PtZr₂S₆ [P3̄m1], +1% uniaxial strain along [1-100] | HSE06+D3 (remark: without LO-TO splitting) | top zone-centre optical mode: 370 cm^-1
rhombohedral AlBiO₃ [R3c], +4.5% shear strain between [1-100] and [11-20] | DFT (PBEsol) (remark: without LO-TO splitting) | top zone-centre optical mode: 720 cm^-1
RbCs2As [Fm-3m] | DFT (PBEsol) (remark: without LO-TO splitting) | top zone-centre optical mode: 84 cm^-1
Ni₂ZrP₂ [I4/mmm], -0.5% biaxial strain in the (100) plane | hybrid DFT (HSE06) (remark: without LO-TO splitting) | top zone-centre optical mode: 496 cm^-1
Mo2Sn3Ge [Fmm2] | hybrid DFT (HSE06) (remark: without LO-TO splitting) | top zone-centre optical mode: 247 cm^-1
Zn₂CdSe₂Te [P3m1] | DFT (PBEsol) (remark: without LO-TO splitting) | top zone-centre optical mode: 214 cm^-1
La₄SiSeS₂ [P2/m] | PET-OMat-S (machine-learned potential) (remark: without LO-TO splitting) | top zone-centre optical mode: 270 cm^-1
Al₂Ga₂PSb₃ [Amm2] | DFT (PBEsol) (remark: without LO-TO splitting) | top zone-centre optical mode: 379 cm^-1
ZnMg₃Ca [I4mm] | DFT (PBEsol) (remark: without LO-TO splitting) | top zone-centre optical mode: 263 cm^-1
4H-Cu | PET-OMAD-S (machine-learned potential) (remark: without LO-TO splitting) | top zone-centre optical mode: 256 cm^-1
LiAuPtTi [I4̄m2], on the lattice of TiPtAuCu | DFT (r2SCAN) (remark: without LO-TO splitting) | top zone-centre optical mode: 447 cm^-1
8H-ZnS | DFT (r2SCAN) (remark: without LO-TO splitting) | top zone-centre optical mode: 342 cm^-1 [experimental value: ZnS (F-43m): highest zone-centre phonon 277.5 cm⁻¹ (16 K, Raman scattering)]
AgRh₂Y₃ [P4/mmm] | MACE-MPA-0 (machine-learned potential) (remark: without LO-TO splitting) | top zone-centre optical mode: 163 cm^-1
CuBS₂ [I4̄2d] | DFT (PBEsol) (remark: without LO-TO splitting) | top zone-centre optical mode: 659 cm^-1
InAuNi₂ [P4/mmm] | DFT (r2SCAN) (remark: without LO-TO splitting) | top zone-centre optical mode: 222 cm^-1
β-Cu₃Ti | PET-OMAD-S (machine-learned potential) (remark: without LO-TO splitting) | top zone-centre optical mode: 268 cm^-1